r²SCAN predicts that Bi2PbO6 (P-31m) has a density of 8.30 g/cm³, an energy above competing phases of 73 meV/atom and a cohesive energy of 3.70 eV/atom.

rev-vdW-DF2 gives PtPb7I16 (P-1) a density of 6.11 g/cm³ and an energy above competing phases of 34 meV/atom.

VASP (PBE) gives Rh grown at 10 ML/s on Rh(100) held at 700 K a terrace barrier of 0.800 eV, a descent barrier of 1.03 eV, a log10 of the islands per cm² of 12.49, a seed left bare at 1 ML of 26.7 % and an atoms swapped into the seed of 0.0 %.

Our DFT code (PBE) gives the −2%-strained heterostructure on GaN with the barrier sequence (AlN)_10(GaN)_2, a top contact of NbC and In incorporated in channel plane 3 (remark: planes in order from the GaN) a sheet density of 17.7 10¹²/cm², a mean barrier height of 2.13 eV, a least buckling of a nitride plane of 0.61 Å, a depth of the electron gas of 5.96 Å and a subband splitting of 1.12 eV.

r²SCAN+U predicts that Rb3FeO4 (Fmm2) has a net magnetic moment of 0.0 μB/atom.

r²SCAN+rVV10 gives Dy7CaNa17Cl40 (P1) a formation energy of -2.4 eV/atom.

PBEsol barriers and modes in the five-frequency model predicts that Sb in the Cu matrix at +0.4 GPa and a temperature of 300 °C (remark: positive pressure is hydrostatic tension) has a log10 of the solute's D in cm²/s of -16.95.

Our DFT code (PBEsol) predicts that the Si supercell with 3 Si removed and 1 B and 1 F inserted (q = −1, structure 386759) has an energy from the start of 0.15 eV.

r²SCAN gives CaLiH3 (Pm-3m) a density of 1.77 g/cm³, an energy above competing phases of 30 meV/atom and a cohesive energy of 2.69 eV/atom.

r²SCAN+rVV10 predicts that Ta5Te2S2 (C2/m) has a volume of 19 Å³/atom.

r²SCAN predicts that palladium disulfide (Pnnm) has a density of 5.31 g/cm³, a cohesive energy of 3.59 eV/atom and a states at Fermi level of 0.48 per eV per atom. Measurements on PdS2 (Pbca) find a density of 4.75 g/cm³.

r²SCAN predicts that lithium aluminum nitride (Ia-3) has a volume of 9 Å³/atom. Measurements on Li3AlN2 (Ia-3) find a volume of 8.87 Å³/atom (diffraction).